{"compound": "RuIn3", "space_group": "P42/mnm", "method": "HSE06", "calculated E_gap [eV]": 0.6}
{"compound": "InGa6As5P2", "space_group": "Imm2", "method": "HSE06", "calculated E_gap [eV]": 1.4}
{"compound": "TiTe3Se", "space_group": "Ama2", "method": "HSE06", "cell volume per atom [Å^3/atom]": 28}
{"compound": "MnFe5In4", "space_group": "P4/mmm", "method": "HISS", "remark": "doubtful: the cell isn't fully relaxed", "calculated E_gap [eV]": 0.0}
{"compound": "FeIr8", "space_group": "I4/mmm", "method": "r2SCAN", "calculated density [g cm⁻³]": 20.98, "mean nearest-neighbor separation [Å]": 2.695, "lattice parameter a [Å]": 8.118, "c lattice constant [Å]": 3.827, "mean bond length between the Fe site and its 12 nearest neighbours [Å]": 2.698}
{"compound": "WSiC2", "space_group": "R3m", "system": "+0.8% axial strain in the [1-100] direction", "method": "PET-MAD-S 1.6 (machine-learned potential)", "cell volume per atom [Å^3/atom]": 11}
{"compound": "WMo2S6", "system": "sheet, +3% biaxial strain in its plane", "method": "GFN1-xTB (tight binding)", "me* [m_0]": 0.46}
{"compound": "SrPtP6", "space_group": "C2/m", "method": "HSE06", "calculated E_gap [eV]": 0.9}
{"compound": "ordered Cd0.5Zn0.5O", "space_group": "P3m1", "system": "+1% axial strain in the [1-100] direction", "method": "r2SCAN", "E(ε) − E(0) [meV per atom]": 0.310, "uniaxial tensile stress (negative in compression) [GPa]": 0.754}
{"compound": "Sc2S2Te", "space_group": "Immm", "method": "PBEsol", "ΔEf [eV/atom]": -1.7}
{"compound": "CoPt3", "space_group": "C2/m", "system": "parallel spin configuration", "method": "r2SCAN", "density of states within about 0.4 eV of the Fermi energy [states/eV per atom]": 0.924, "DOS spin polarization near EF [%]": -31.63, "maximum local spin moment [μB]": 2.217, "experimental value": "CoPt3 (Pm-3m): ordered moment = 1.64 μB (for Co, polarized neutron diffraction)"}
{"compound": "V3Mo2Cr4", "space_group": "P-3m1", "system": "at 20 gigapascals", "method": "LDA", "calculated E_gap [eV]": 0.0}
{"compound": "ordered Cs0.5Rb0.5O", "space_group": "C2/c", "method": "r2SCAN", "directional harmonic mean hole mass ⟨1/mh*⟩⁻¹ [m_0]": 4.262}
{"compound": "Tl3WO3F3", "space_group": "R3", "method": "HSE06", "me* [m_0]": 0.72}
{"compound": "Sr2Y2O5", "space_group": "P4/mmm", "method": "r2SCAN", "cell volume per atom [Å^3/atom]": 17}
{"compound": "SiN", "space_group": "Pnnm", "system": "at 8 gigapascals", "method": "PBEsol+D3(BJ)", "calculated minimum direct energy gap [eV]": 1.884}
{"compound": "ordered Sc0.6In0.4N", "space_group": "Immm", "system": "under biaxial strain of +3% in the (100) plane", "method": "HSEsol", "calculated E_gap [eV]": 1.8}
{"compound": "Ta5Cu3", "space_group": "P4/mmm", "method": "LDA", "calculated E_gap [eV]": 0.0}
{"compound": "ordered ZnS0.75Te0.25", "space_group": "R3m", "method": "PBE0", "calculated E_gap [eV]": 1.8}
{"compound": "ordered In0.25Al0.75P0.625As0.375", "space_group": "P3m1", "method": "PET-OMAD-S (machine-learned potential)", "G_VRH [GPa]": 34.78, "VRH Young's modulus [GPa]": 89.91, "elastic stiffness c11 [GPa]": 121.1, "elastic stiffness c12 [GPa]": 53.31, "elastic stiffness c13 [GPa]": 39.82, "elastic stiffness c33 [GPa]": 142.6}
{"compound": "Fe3AlSiGe", "space_group": "P4/nmm", "method": "AM05", "remark": "doubtful: it includes the strain energy of another functional's geometry", "ΔEf [eV/atom]": -0.4}
{"compound": "FeCoSi", "space_group": "P63/mmc", "method": "LDA", "density of states within about 0.2 eV of the Fermi energy [states/eV per atom]": 1.188, "DOS spin polarization near EF [%]": -41.52, "maximum local spin moment [μB]": 1.778}
{"compound": "LiCaLuF6", "space_group": "P3", "system": "+0.8% axial strain in the [1-100] direction", "method": "r2SCAN", "c lattice constant [Å]": 3.550, "calculated density [g cm⁻³]": 5.540, "mean nearest-neighbor separation [Å]": 2.170, "shortest Li–neighbor distance in the first coordination shell [Å]": 2.102, "maximum first-shell bond length around lithium [Å]": 2.243}
{"compound": "LaRh2Si2", "space_group": "I4/mmm", "method": "PBEsol", "ΔEf [eV/atom]": -1.1}
{"compound": "A-type Eu2O3", "space_group": "P-3m1", "method": "PBEsol", "calculated density [g cm⁻³]": 8.329, "mean nearest-neighbor separation [Å]": 2.313, "lattice parameter a [Å]": 3.735, "c lattice constant [Å]": 5.808, "mean bond length between the Eu site and its 7 nearest neighbours [Å]": 2.404, "experimental value": "Eu2O3 (Ia-3): density = 7.42 g/cm³ (approximate)"}
{"compound": "Al3S2", "space_group": "R-3m", "method": "HSE06", "density of states within about 0.2 eV of the Fermi energy [states/eV per atom]": 0.289}
{"compound": "SrLuCuS2Se", "space_group": "Cmcm", "method": "r2SCAN", "ΔEf [eV/atom]": -1.9}
{"compound": "BaPb3S4", "space_group": "P4/mmm", "method": "r2SCAN", "cell volume per atom [Å^3/atom]": 28}
{"compound": "Mg2HfGeO6", "space_group": "R3", "system": "+3.6% axial strain in the [0001] direction", "method": "MN12-SX", "calculated E_gap [eV]": 5.6}
{"compound": "Ta2WGe2", "space_group": "P4/mbm", "system": "under biaxial strain of +1.5% in the (001) plane", "method": "LDA", "calculated E_gap [eV]": 0.0}
{"compound": "rutile MgF2", "space_group": "P42/mnm", "system": "-3% equibiaxial strain in (001), other strain components zero", "method": "PBEsol", "remark": "without LO-TO splitting", "highest phonon wavenumber at q = 0 (without LO–TO splitting) [cm^-1]": 560, "experimental value": "unstrained MgF2 (rutile, P42/mnm): highest zone-centre phonon = 511.2 cm⁻¹ (single crystal, 300 K, Raman spectroscopy)"}
{"compound": "Ti3Si4", "space_group": "C2/m", "method": "PBEsol", "ΔEf [eV/atom]": -0.4}